Calculations on rhombohedral Al3As5In5Sb3 (space group No. 160) with PET-OMAD-S (machine-learned potential) yield a bulk modulus K of 51 GPa. Calculations on rhombohedral RuSe6Sr3 (space group No. 167) with r²SCAN yield a calculated E_gap of 0.00 eV. Calculations on orthorhombic As2Bi3Ga3In2 (space group No. 44) ((001)-plane biaxial strain: +1.5%) with SevenNet-0 (machine-learned potential) yield a mean atomic volume of 32.1 Å³ per atom. In experiments on YScO3 (phase not stated), the band gap is 5.8 eV (film, co-sputtered on Ge). With HSE06, we obtain for orthorhombic yttrium scandate (YScO3) (space group No. 31) a calculated E_gap of 3.74 eV. Calculations on BaYMn4P4 (space group P4/mmm) (at 6 GPa) with PBEsol yield a net magnetization of 0.53 Bohr magnetons per atom. With LDA (VWN), we obtain for hexagonal FeIr3 (space group No. 194) (remark: not the ground state) a net magnetization of 0.56 Bohr magnetons per atom. With MACE-MPA-0 (machine-learned potential), we obtain for ZrNbP2 (space group P-6m2) (at 5 GPa) a mean atomic volume of 16.3 Å³ per atom. With PBEsol, we obtain for monoclinic Ag6AlSn3 (space group No. 8) (remark: doubtful) a density of states N(E) averaged over approximately EF ± 0.2 eV of 0.300 states/eV per atom. Calculations on HfZr3Ni2Ge2Si2 (space group Cm) (-1.5% biaxial strain in the (010) plane) with PBEsol (remark: doubtful: the average over energy may be far from the value at the Fermi level itself, and can even change the other way) yield a density of states N(E) averaged over approximately EF ± 0.2 eV of 0.545 states/eV per atom. Calculations on Ir3RuO8 (space group Immm) (+3% uniaxial strain along [100]) with r²SCAN yield a density of states N(E) averaged over approximately EF ± 0.4 eV of 0.463 states/eV per atom and an applied uniaxial stress (σ > 0 for tension) of 15.63 GPa. Calculations on orthorhombic Co2HfZn2Zr (space group No. 38) (+3% [010]/[100] shear strain) with r²SCAN yield a density of states N(E) averaged over approximately EF ± 0.2 eV of 0.520 states/eV per atom, a strain energy Es of 4.666 meV/atom and a shear stress of 3.357 GPa. With r²SCAN, we obtain for monoclinic O7PbTi3 (space group No. 11) a calculated E_gap of 2.34 eV. Calculations on monoclinic Au3Cu3Pt2 (space group No. 6) (ordered Pm structure with 33% unlike-atom pairs) with r²SCAN yield a reflectance R at λ = 589 nm of 67.23 %, a refractive index at a wavelength of 589 nm of 1.825, a k (589 nm) of 3.781 and a k (193 nm) of 1.587. Calculations on monoclinic HfSb4Sr2Zr (space group No. 10) (in the Ca2HfZrSb4 lattice) with r²SCAN yield a density of states N(E) averaged over approximately EF ± 0.2 eV of 0.164 states/eV per atom. With r²SCAN, we obtain for orthorhombic Hg3La2Pt3 (space group No. 38) ((001)-plane biaxial strain: -2.4%) a density of states N(E) averaged over approximately EF ± 0.2 eV of 0.466 states/eV per atom, a strain energy Es of 9.266 meV/atom and an avg. in-plane stress (+ = tension) of -2.693 GPa. With MACE-MPA-0 (machine-learned potential), we obtain for triclinic NTi3Zr3 (space group No. 1) a mean atomic volume of 18.1 Å³ per atom. Calculations on tetragonal Ir2PtZr (space group No. 123) with PBEsol yield a Debye temperature from elastic constants of 403.7 K. In experiments on unstrained Ag (Fm-3m), the volume is 16.87 Å³/atom (diffraction). Calculations on silver (Ag) ((110)-plane biaxial strain: -1.5%) with SCC-DFTB (tight binding) yield a mean atomic volume of 19.1 Å³ per atom. With r2SCAN+rVV10, we obtain for monoclinic CdHgS3SeZn2 (space group No. 8) a formation energy per atom of -0.73 eV per atom. Calculations on rhombohedral Bi2SSe2 (space group No. 160) with rev-vdW-DF2 yield a hole conductivity effective mass (directional harmonic mean) of 0.328 m0, an arithmetic mean of the Voigt and Reuss shear moduli of 21.98 GPa, a VRH Young's modulus of 54.67 GPa, an elastic stiffness constant C11 of 84.64 GPa and an elastic stiffness constant C12 of 24.56 GPa. With DD-r2SCANH, we obtain for SrCaY4O8 (space group Amm2) (+2.4% biaxial strain in the (001) plane, other dimensions held) a calculated minimum direct energy gap of 5.903 eV. Calculations on tetragonal Au2CuGa (space group No. 123) with LDA yield a mean atomic volume of 14.8 Å³ per atom. Calculations on monoclinic AsBiS3Se2Sn2 (space group No. 8) with PBEsol yield a mean distance between the arsenic site and the 6 closest atoms of 2.747 Å. Calculations on Pb5Se4Te (space group P3m1) with HSE06 yield a calculated E_gap of 1.20 eV. Calculations on monoclinic Au2Nb3V (space group No. 12) with PBEsol yield a mean atomic volume of 16.5 Å³ per atom. Calculations on monoclinic Al2Ga2SSe5 (space group No. 8) with rev-vdW-DF2 yield a mean atomic volume of 22.3 Å³ per atom. With r2SCAN+rVV10, we obtain for VW2Se4Te2 (space group P3m1) a net magnetization of 0.11 Bohr magnetons per atom. Calculations on trigonal Br3Cs2I3Mo (space group No. 164) ((0001)-plane biaxial strain: -1%) with PBEsol yield a net magnetization of 0.22 Bohr magnetons per atom. With PET-MAD-S 1.6 (machine-learned potential), we obtain for orthorhombic AgC2V5 (space group No. 71) (remark: without LO-TO splitting) a highest phonon wavenumber at q = 0 (without LO–TO splitting) of 667 cm-1. Calculations on orthorhombic CaMn2O3 (space group No. 65) with PBEsol yield a formation energy per atom of -1.87 eV per atom. Calculations on tetragonal BaBi4Br2O6 (space group No. 139) with rVV10 yield a formation energy per atom of -1.57 eV per atom. With r²SCAN, we obtain for Ta3Ti3Ir2 (space group R32) a mean atomic volume of 16.2 Å³ per atom.